{"compound": "tetragonal Sr2Ni3CuP4", "space_group": "P-4m2", "system": "spin polarization neglected", "method": "r2SCAN", "calculated density [g/cm^3]": 5.29, "atomisation energy per atom [eV per atom]": 4.30, "DOS at the Fermi level [per eV per atom]": 0.57}
{"compound": "orthorhombic Tl3NbO4", "space_group": "Imm2", "method": "HSE06", "magnetization M [μ_B/atom]": 0.00}
{"compound": "emplectite (BiCuS2)", "method": "PBE", "E_form [eV per atom]": -0.29, "expt.": "formation enthalpy = -138.2 kJ/mol, or -0.3581 eV/atom (298 K, EMF)"}
{"compound": "LiAg2VO4", "space_group": "I-4", "method": "r2SCAN", "theoretical E_g [eV]": 1.78}
{"compound": "tetragonal Tl3Cl5", "space_group": "P-42m", "method": "r2SCAN+rVV10", "V/N [Å³ per atom]": 37.0}
{"compound": "vanadium dioxide(M1)", "space_group": "P21/c", "method": "r2SCAN", "V/N [Å³ per atom]": 9.7, "expt.": "volume = 9.79 Å³/atom (diffraction)"}
{"compound": "monoclinic Ba2SiO3(CO3)", "space_group": "P21", "system": "start: r²SCAN", "method": "G0W0 from r2SCAN", "lowest direct r2SCAN+G0W0 bandgap [eV]": 7.91, "E_g,dir − E_g (G0W0 on r2SCAN) [eV]": 0.07}
{"compound": "tetragonal Lu2MnPd2", "space_group": "P4/mbm", "method": "r2SCAN", "V/N [Å³ per atom]": 20.2}
{"compound": "ScCo2Ga", "space_group": "Fm-3m", "method": "r2SCAN", "V/N [Å³ per atom]": 12.9}
{"compound": "monoclinic ZnBe3ReN5", "space_group": "P21", "method": "r2SCAN+rVV10", "magnetization M [μ_B/atom]": 0.00}
{"compound": "Cs2PdF4", "space_group": "P42/mnm", "method": "r2SCAN+rVV10", "V/N [Å³ per atom]": 23.2}
{"compound": "orthorhombic AlMoO4", "space_group": "Cmmm", "method": "r2SCAN+U", "calculated density [g/cm^3]": 5.17}
{"compound": "orthorhombic SrNi5GeSi2", "space_group": "Cmcm", "method": "r2SCAN", "E_form [eV per atom]": -0.55}
{"compound": "monoclinic Li2MgTiO4", "space_group": "P2/c", "method": "the RPA on the volume (on PBEsol's orbitals)", "RPA atomic volume [Å³ per atom]": 8.91}
{"compound": "UPt2GaSi", "space_group": "P4/nmm", "method": "r2SCAN", "E_form [eV per atom]": -0.80}
{"compound": "rhombohedral FrYV2O7", "space_group": "R3m", "method": "r2SCAN", "V/N [Å³ per atom]": 20.1}
{"compound": "Ni2GaO4", "space_group": "Imma", "method": "r2SCAN+U", "V/N [Å³ per atom]": 10.1}
{"compound": "Mg2V2O5", "space_group": "C2/m", "method": "r2SCAN+rVV10", "largest local moment [Bohr magnetons]": 1.45, "net magnetization [T]": 0.00, "energy change from FM to the most stable non-FM ordering [meV per magnetic atom]": -54}
{"compound": "LiMoF6", "space_group": "R-3", "method": "r2SCAN", "remark": "the magnetic order is undecided", "largest local moment [Bohr magnetons]": 0.52, "net magnetization [T]": 0.11, "energy change from FM to the most stable non-FM ordering [meV per magnetic atom]": 0.0}
{"compound": "hexagonal ScMgTl", "space_group": "P63/mmc", "method": "r2SCAN", "calculated density [g/cm^3]": 6.80, "decomposition energy ΔE_d (compound minus competing phases) [meV per atom]": 17, "atomisation energy per atom [eV per atom]": 2.89, "DOS at the Fermi level [per eV per atom]": 0.51}
{"compound": "tetragonal AgBI4", "space_group": "P-42c", "method": "r2SCAN+rVV10", "V/N [Å³ per atom]": 36.5}
{"compound": "beta-Ge3N4", "space_group": "P63/m", "method": "HSE06", "theoretical minimum direct band gap [eV]": 3.74, "calculated density [g/cm^3]": 5.29, "expt.": "Ge3N4 (phase not stated): density = 5.2 g/cm³"}
{"compound": "orthorhombic LiV2O4", "space_group": "Imma", "method": "r2SCAN+U", "magnetization M [μ_B/atom]": 0.43}
{"compound": "orthorhombic lanthanum lutetium oxide", "method": "PBE", "calculated density [g/cm^3]": 8.05, "decomposition energy ΔE_d (compound minus competing phases) [meV per atom]": 13, "atomisation energy per atom [eV per atom]": 7.01}
{"compound": "La2Fe2S5", "space_group": "P21", "method": "PBE", "largest local moment [Bohr magnetons]": 3.09, "net magnetization [T]": 0.00, "energy change from FM to the most stable non-FM ordering [meV per magnetic atom]": -35}
{"compound": "orthorhombic K2Mn3Te4", "space_group": "C222", "method": "r2SCAN", "calculated density [g/cm^3]": 4.31, "decomposition energy ΔE_d (compound minus competing phases) [meV per atom]": 6, "atomisation energy per atom [eV per atom]": 3.18}
{"compound": "beta-thorium tetrachloride", "method": "r2SCAN", "incompressibility [GPa]": 36}
{"compound": "1T-vanadium(II) chloride", "system": "double counting: following, kelvin: 600", "method": "PBEsol+DMFT at 600 K, paramagnetic", "DMFT long-time local moment along one axis in the paramagnetic state, maximum over sites [Bohr magnetons]": 3.0, "maximum root-mean-square z component of the instantaneous local moment in DMFT [Bohr magnetons]": 3.05}
{"compound": "rhombohedral ordered AgI0.5Cl0.5", "space_group": "R-3m", "method": "r2SCAN+rVV10", "theoretical minimum direct band gap [eV]": 1.05}
{"compound": "monoclinic TlHgF2", "space_group": "C2/m", "method": "r2SCAN+rVV10", "calculated density [g/cm^3]": 9.87, "decomposition energy ΔE_d (compound minus competing phases) [meV per atom]": 28, "atomisation energy per atom [eV per atom]": 2.82}
{"compound": "monoclinic NaMn2CrO6", "space_group": "C2/m", "method": "r2SCAN+rVV10", "shear modulus μ [GPa]": 53, "modulus of elasticity [GPa]": 131}
{"compound": "Zn2SnGeN4", "space_group": "I-42m", "method": "an optimally tuned hybrid (PBE-based, with a spin-orbit correction)", "theoretical optimally tuned hybrid-functional separation between the lowest direct gap and the fundamental gap [eV]": 0.00}